Calculated properties

With r2SCAN, we obtain for alpha-O a largest spin moment on one atom of 0.830 μB.
With HSE06, we obtain for trigonal SrMoF6 in P312, no. 149 (+1.6% biaxial strain in the (11-20) plane) a largest spin moment on one atom of 1.275 μB.
Calculations on cubic MoO2 in Fm-3m, no. 225 with HISS yield a largest spin moment on one atom of 1.472 μB.
Calculations on rhombohedral MnPtO3 in R-3, no. 148 with r2SCAN yield a largest spin moment on one atom of 4.183 μB.
Calculations on kesterite-type Cu2MnGeS4 with r2SCAN+rVV10 yield a largest spin moment on one atom of 4.238 μB. In experiments on Cu2MnGeS4 (Pmn21), the ordered moment is 4.3 μB (for Mn, neutron diffraction).
Calculations on tetragonal MnHg3Se4 in P-42m, no. 111 with r2SCAN+rVV10 yield a largest spin moment on one atom of 4.398 μB.
With r2SCAN, we obtain for CsScMnCl6 in P312 a largest spin moment on one atom of 4.570 μB.
Calculations on tetragonal Rb2MnI4 in I4/mmm, no. 139 with M06-SX yield a largest spin moment on one atom of 4.574 μB.
Calculations on α-NaFeO2 in R-3m, no. 166 with r2SCAN (remark: not the ground state) yield a largest spin moment on one atom of 4.077 μB. Measurements on NaFeO2 (β, Pna21) find an ordered moment of 4.2 μB (for Fe, 290 K).
With PBEsol+SOC, we obtain for ZnMnO3 in R-3 a largest spin moment on one atom of 2.736 μB and a largest orbital moment on one atom, in size of 0.020 μB.
With HSE06, we obtain for NaNiCl3 in R-3 a largest spin moment on one atom of 1.709 μB.
With r2SCANh, we obtain for monoclinic GdSiO in C2/m, no. 12 (+1% uniaxial strain along [11-20]) a largest spin moment on one atom of 6.938 μB, an energy relative to the unstrained cell of 0.943 meV/atom and a uniaxial stress, positive in tension of 1.697 GPa.
With r2SCAN, we obtain for CuAgMnSiTe4 in I-4 a largest spin moment on one atom of 4.516 μB.
With PBEsol+SOC, we obtain for rhombohedral CaMnF6 in R-3, no. 148 (-4.5% uniaxial strain along [0001]) a largest spin moment on one atom of 2.667 μB and a largest orbital moment on one atom, in size of 0.025 μB.
Calculations on beta-Co2As2O7 in C2/m (at 5 GPa) with r2SCAN yield a largest spin moment on one atom of 2.652 μB.
With AM05, we obtain for trigonal Ba3CaFe2O9 in P-3m1, no. 164 (remark: not the ground state) a largest spin moment on one atom of 2.236 μB.